Al4As4Ga3P3 [No. 160] was studied in DFT (r2SCAN), where its calculated electronic band gap equals 1.60 eV. Sc2SbAsO6 [R3m] (+1.6% biaxial strain in the (10-10) plane) was studied in hybrid DFT (HSE06), where its calculated electronic band gap equals 5.13 eV. AgCs2F6Rh [No. 225] was studied in DFT-PBEsol (remark: without LO-TO splitting), where its ω_max(Γ) equals 477 cm^-1. delafossite CoO2Pd [No. 166] (-0.75% uniaxial deformation along [1-100]) was studied in DFT-PBEsol (remark: without LO-TO splitting), where its ω_max(Γ) equals 687 cm^-1. Experimentally, unstrained CoO2Pd (delafossite, R-3m) has a highest zone-centre phonon of 730 cm⁻¹ (single crystal). Al2BaPt [No. 166] was studied in DFT (r2SCAN), where its volume per atom equals 24.9 Å^3/atom. Ba2PtH4 [I4/mmm] was studied in DFT (r2SCAN) (remark: without LO-TO splitting), where its ω_max(Γ) equals 2027 cm^-1. AuTi2 [No. 139] was studied in DFT-PBEsol (remark: without LO-TO splitting), where its ω_max(Γ) equals 308 cm^-1. Within r²SCAN+D3(BJ)-ATM, AsF4K [No. 5] ((001)-plane biaxial strain: +0.75%) is found to have a static k value of 6.0.